DFT results

ZrIBr2 in Ama2, #40 | HSE | sizes of the largest moments within atomic spheres (Zr) 0.24 μB
ZrPd7Sb2 in I4/mmm, #139 | r²SCAN | formation energy -0.57 eV/atom
Ag3Sn in P63/mmc, #194 | r²SCAN | shear modulus 24.2 GPa | Young's modulus 66.4 GPa | Poisson ratio 0.38 | density 9.74 g/cm³ | hydrostatic bulk modulus 88.6 GPa | universal anisotropy index 0.16; vs expt.: Ag3Sn (Cu3Ti type (oP8), Pmmn): density 9.93 g/cm³; Ag3Sn (Pmmn): Young's modulus 78.9 GPa (nanoindentation)
Zr2RhZn in P4/mmm | r²SCAN | computed band gap 0.00 eV
Sr2CmOsO6 in P21/c | r²SCAN | mean electron effective mass 0.63 m_e
SrCa3N2I2 in P3m1 | r²SCAN | electrons per atom (filled shells, N 2p) 4.9 | band centre from the valence band top (filled shells, N 2p) -0.40 eV | electrons per atom (filled shells, I 5p) 5.7 | band centre from the valence band top (filled shells, I 5p) -3.08 eV
Sr2VMoO6 in Cmme | r2SCAN+U | quadrupole coupling size (V) 7.30 MHz | highest NQR line (V) 1.56 MHz | field gradient Vzz (Mo) -9.49 ×10²¹ V/m² | field gradient's asymmetry (Mo) 0.05 | quadrupole coupling size (Mo) 5.05 MHz | highest NQR line (Mo) 1.51 MHz
HgPaI6 in C2/m, #12 | r2SCAN+rVV10 | formation energy -0.78 eV/atom
C8H4CuN4NiS4 in P42/mmc, #131 | r2SCAN+rVV10 | plasma frequency 0.35 eV | rms Fermi velocity 0.99 ×10⁵ m/s | resistivity times mean free path 430 ×10⁻¹⁶ Ω m² | lowest plasma frequency 0.32 eV | highest plasma frequency 0.42 eV | resistivity times mean free path along best axis 423 ×10⁻¹⁶ Ω m²
KTb2CuS4 in Cmcm, #63 | r²SCAN | distance to the next valence band 0.08 eV
Pd7SnAs2 in I4/mmm, #139, 119Sn nuclear gamma resonance (NGR) spectrum | r²SCAN | isomer shift against CaSnO3 or SnO2 (Sn) 1.57 mm/s | quadrupole splitting (Sn) 0.18 mm/s | field gradient Vzz (Sn) -2.13 ×10²¹ V/m² | field gradient's asymmetry (Sn) 0.00
Mn3Fe(PO4)4 in Pm, #6 | r2SCAN+U | electron density of states mass 3.9 m_e | effective density of conduction states at 300 K 1.9e+20 per cm³ | distance to the next conduction band of its spin 0.19 eV | distance to the conduction bottom of the other spin 0.28 eV | hole mass 1.7 m_e | hole density of states mass 3.6 m_e